Simulation summary

| formula | symmetry | system | theory | result | measured |
|---|---|---|---|---|---|
| Sc2AlN3 | Immm | - | PBEsol | frequency of the lowest Γ-point optical mode (negative values denote imaginary frequencies) 125.1 cm-1 | - |
| Zr3Mo | Immm | - | LDA | frequency of the lowest Γ-point optical mode (negative values denote imaginary frequencies) -28.87 cm-1 | - |
| Li3AgCl4 | I-42m | - | PBEsol | frequency of the lowest Γ-point optical mode (negative values denote imaginary frequencies) 52.83 cm-1 | - |
| Be2Cd2S3Te | R3m | - | PET-OMat-S (machine-learned potential) | frequency of the lowest Γ-point optical mode (negative values denote imaginary frequencies) 35.36 cm-1 | - |
| V4SiTe8 | F-43m | - | PET-OMat-S (machine-learned potential) | frequency of the lowest Γ-point optical mode (negative values denote imaginary frequencies) 61.07 cm-1 | - |
| BaAu4Sb | F-43m | - | PBEsol | frequency of the lowest Γ-point optical mode (negative values denote imaginary frequencies) 40.96 cm-1 | - |
| ε1-Cu3Ge | Pmmn | -1.5% strain along the [001] axis, no transverse cell relaxation | r2SCAN | frequency of the lowest Γ-point optical mode (negative values denote imaginary frequencies) 110.3 cm-1 | - |
| Ba3SrO4 | Pm-3m | +3% shear strain between [110] and [001] | PBEsol | frequency of the lowest Γ-point optical mode (negative values denote imaginary frequencies) -92.15 cm-1; ⟨ε∞⟩ 4.198; long-wavelength refractive index n∞ averaged over polarisation directions 2.049 | - |
| Ag2CdGeCl6 | R3 | - | PBEsol | frequency of the lowest Γ-point optical mode (negative values denote imaginary frequencies) 36.96 cm-1; ⟨ε∞⟩ 4.897; long-wavelength refractive index n∞ averaged over polarisation directions 2.213; linear birefringence (e-ray index minus o-ray index) -0.032 | - |
| GePb2Si2C4Sn | P1 | +1% uniaxial strain along [001] | r2SCAN | frequency of the lowest Γ-point optical mode (negative values denote imaginary frequencies) 88.59 cm-1 | - |
| Zr3PdPt2Zn3In3 | Imm2 | - | r2SCAN | frequency of the lowest Γ-point optical mode (negative values denote imaginary frequencies) 34.87 cm-1 | - |
| SrAgSCl | P4/nmm | +2.4% strain along the [001] axis, no transverse cell relaxation | r²SCAN+D3(BJ)-ATM | frequency of the lowest Γ-point optical mode (negative values denote imaginary frequencies) 38.71 cm-1; ⟨ε∞⟩ 5.057; long-wavelength refractive index n∞ averaged over polarisation directions 2.249 | - |
| Fe2AlB2 MAB phase | - | - | HSE06 | frequency of the lowest Γ-point optical mode (negative values denote imaginary frequencies) 228.5 cm-1 | - |
| AlNbO4 | P2_12_12 | - | PET-OMAD-S (machine-learned potential) | frequency of the lowest Γ-point optical mode (negative values denote imaginary frequencies) 129.8 cm-1; lattice thermal conductivity (κxx + κyy + κzz)/3 at 300 K 5.060 W/(m K); mean κ_lat of the monoisotopic crystal at T = 300 K 5.061 W/(m K) | AlNbO4 (C2/m): thermal conductivity = 2 W/(m K) (polycrystal, 90.6% dense, 298 K, laser flash with DSC heat capacity) |
| Sc3YO6 | R-3 | - | PBEsol | frequency of the lowest Γ-point optical mode (negative values denote imaginary frequencies) 92.69 cm-1; ⟨ε∞⟩ 4.556; long-wavelength refractive index n∞ averaged over polarisation directions 2.135; linear birefringence (e-ray index minus o-ray index) 0.018 | - |
| HgZnCdSe3 | Cc | uniaxial [010] strain of +2% | r2SCAN | frequency of the lowest Γ-point optical mode (negative values denote imaginary frequencies) 26.57 cm-1 | - |
| PtNi2Ge3 | P4/mmm | - | PET-OMat-S (machine-learned potential) | frequency of the lowest Γ-point optical mode (negative values denote imaginary frequencies) 35.29 cm-1 | - |
| CdBe5S5Se | P3m1 | - | PBEsol | frequency of the lowest Γ-point optical mode (negative values denote imaginary frequencies) 46.49 cm-1; ⟨ε∞⟩ 5.784; long-wavelength refractive index n∞ averaged over polarisation directions 2.405; linear birefringence (e-ray index minus o-ray index) 0.077 | - |
| SrMo2Si2C | P4/mmm | [100], [001] shear strain component = +1.2% | HSE06 | frequency of the lowest Γ-point optical mode (negative values denote imaginary frequencies) 140.6 cm-1 | - |
| reidite (ZrSiO4) | - | - | LDA | frequency of the lowest Γ-point optical mode (negative values denote imaginary frequencies) 202.8 cm-1 | - |
| TiNbSe4 | P2/m | - | HSE06+D3(BJ) | frequency of the lowest Γ-point optical mode (negative values denote imaginary frequencies) 123.5 cm-1 | - |
| BaInGeH | P3m1 | - | HISS | frequency of the lowest Γ-point optical mode (negative values denote imaginary frequencies) 89.52 cm-1 | - |
| B7NAs6 | R3 | - | PET-OMat-S (machine-learned potential) | frequency of the lowest Γ-point optical mode (negative values denote imaginary frequencies) 189.9 cm-1 | - |
| Li2BaSrSb2 | P-3m1 | in the Li2BaCaSb2 lattice | HSE06 | frequency of the lowest Γ-point optical mode (negative values denote imaginary frequencies) 75.09 cm-1 | - |